Computed values

We ran PET-MAD-S 1.6 (machine-learned potential) on Tl3NbS2Se2 (space group Fmm2) and found that its isotropic shear modulus μ (Hill approximation) is 5.68 GPa, its Hill Young's modulus EH is 15.74 GPa, its ν (Hill average) is 0.385, its vL (polycrystal) is 2.184 km/s, its isotropic aggregate VS is 0.946 km/s and its θD from the mean sound velocity is 102.0 K.
We ran PET-MAD-S 1.6 (machine-learned potential) on rhenium (space group P63/mmc) (+1% uniaxial strain along [0001]) (remark: without LO-TO splitting) and found that its highest Γ-point phonon frequency is 151 cm^-1.
When MgGaAlO4 (space group Imma) (-0.8% uniaxial strain along [100]) is calculated with PBEsol, the cell volume per atom is 10 Å³/atom.
When Li2MnGaO4 (space group C2) is calculated with r2SCAN, the maximum site-projected spin moment is 3.720 μ_B.
When HfPtS2Se2 (space group P3m1) is calculated with r2SCAN+D3(BJ), the formation enthalpy is -1.1 eV atom⁻¹.
When WC2 (space group P6222) is calculated with MACE-MPA-0 (machine-learned potential), the lowest zone-centre optic mode frequency (negative when imaginary) is -577.8 cm^-1.
When SrZn2Sb2 (space group P-3m1) is calculated with WC (remark: doubtful), the mean density of states in a window of roughly ±0.2 eV centred on EF is 0.043 states/eV per atom.
When ordered Ta1.5Nb0.5TiC3 (space group Pm) is calculated with PBE, the formation enthalpy is -0.8 eV atom⁻¹.
When alpha-caesium chloride (space group Pm-3m) (+0.75% biaxial strain in the (110) plane) is calculated with PBE, the cell volume per atom is 38 Å³/atom. In experiments on unstrained CsCl (Pm-3m), the volume is 34.84 Å³/atom (diffraction).
We ran GFN1-xTB (tight binding) on B2NAs (space group P-6m2) (remark: doubtful: it relaxed to a cell whose proportions differ from the given one's by over 8%) and found that its cell volume per atom is 12 Å³/atom.
When Pb2SbNbTe6 (space group P-3m1) is calculated with vdW-DF-cx (remark: doubtful: it includes the strain energy of another functional's geometry), the formation enthalpy is 0.0 eV atom⁻¹.
When 2H-tungsten(IV) selenide (space group P63/mmc) (-2.4% uniaxial strain along [0001]) is calculated with GFN1-xTB (tight binding), the lowest zone-centre optic mode frequency (negative when imaginary) is 28.15 cm^-1.